r2SCAN predicts that LiHBrI (Pm, #6) (remark: without LO-TO splitting) has a highest optical phonon frequency at Γ of 2190 cm-1.

HSE06 predicts that GeSi3 (Pmmn, #59) (remark: without LO-TO splitting) has a highest optical phonon frequency at Γ of 515 cm-1. As measured, Si0.75Ge0.25 (diamond-type random alloy, Fd-3m) has a highest zone-centre phonon of 502 cm⁻¹ (film, 300 K, Raman scattering).

B3LYP predicts that ZrLa2MgO6 (R-3, #148) (remark: without LO-TO splitting) has a highest optical phonon frequency at Γ of 692 cm-1.

HSE06 predicts that B2 AlRu (Pm-3m, #221) (remark: without LO-TO splitting) has a highest optical phonon frequency at Γ of 317 cm-1.

PBEsol gives Mo5Hf (P4/mmm, #123) (remark: without LO-TO splitting) a highest optical phonon frequency at Γ of 271 cm-1.

PET-MAD-S 1.6 (machine-learned potential) predicts that K2HSI (P21/m, #11) (remark: without LO-TO splitting) has a highest optical phonon frequency at Γ of 2617 cm-1.

LDA gives antiperovskite PbSr3O (remark: without LO-TO splitting) a highest optical phonon frequency at Γ of 268 cm-1.

HSE06 predicts that FeSc2Mg3 (P4/mmm, #123) (remark: without LO-TO splitting) has a highest optical phonon frequency at Γ of 299 cm-1.

PET-OMat-S (machine-learned potential) gives α-CdP2 (biaxially strained by +2.4% in the (001) plane) (remark: without LO-TO splitting) a highest optical phonon frequency at Γ of 437 cm-1. Experimentally, unstrained CdP2 (P43212) has a highest zone-centre phonon of 465.7 cm⁻¹ (single crystal, infrared reflectance).

PBEsol gives Sr5Se4Te (Immm) (remark: without LO-TO splitting) a highest optical phonon frequency at Γ of 174 cm-1.

MACE-MPA-0 (machine-learned potential) gives Mg2Ca2Sr2AsP3 (Cm, #8) (remark: without LO-TO splitting) a highest optical phonon frequency at Γ of 311 cm-1.

PET-OMAD-S (machine-learned potential) gives Mg6GeO8 (Fm-3m, #225) (remark: without LO-TO splitting) a highest optical phonon frequency at Γ of 594 cm-1.

PBEsol gives Zn3Au4Sc (P4/mmm, #123) (remark: without LO-TO splitting) a highest optical phonon frequency at Γ of 231 cm-1.

PBEsol predicts that CdZnBe2Te4 (Pm, #6) (remark: without LO-TO splitting) has a highest optical phonon frequency at Γ of 481 cm-1.

r2SCAN predicts that LiSr2O2Br (R-3m, #166) (remark: without LO-TO splitting) has a highest optical phonon frequency at Γ of 809 cm-1.

r2SCAN predicts that orthorhombic PbCsBr3 (under uniaxial strain of +0.8% in the [010] direction) (remark: without LO-TO splitting) has a highest optical phonon frequency at Γ of 148 cm-1.

EAM (force field) predicts that AgPtW (P4/nmm, #129) (biaxially strained by +2.4% in the (001) plane, cell otherwise fixed) (remark: without LO-TO splitting) has a highest optical phonon frequency at Γ of 165 cm-1.

PBEsol predicts that GeSn5C2 (R3m, #160) (remark: without LO-TO splitting) has a highest optical phonon frequency at Γ of 643 cm-1.

PBEsol predicts that ZrCdAg2O4 (I-4, #82) (remark: without LO-TO splitting) has a highest optical phonon frequency at Γ of 681 cm-1.

BEEF-vdW gives CoZr2 (I4/mcm, #140) (remark: without LO-TO splitting) a highest optical phonon frequency at Γ of 197 cm-1.

PET-MAD-S 1.6 (machine-learned potential) gives Sr2NH (P-3m1, #164) (using the Ba2NH cell parameters) (remark: without LO-TO splitting) a highest optical phonon frequency at Γ of 597 cm-1.

HSE06 predicts that InLaSe2 (P21, #4) (remark: without LO-TO splitting) has a highest optical phonon frequency at Γ of 203 cm-1.

MACE-MPA-0 (machine-learned potential) gives Sn7Ge4Si (P3m1, #156) (remark: without LO-TO splitting) a highest optical phonon frequency at Γ of 290 cm-1.

PBEsol gives CoRuHfSc (F-43m, #216) (remark: without LO-TO splitting) a highest optical phonon frequency at Γ of 254 cm-1.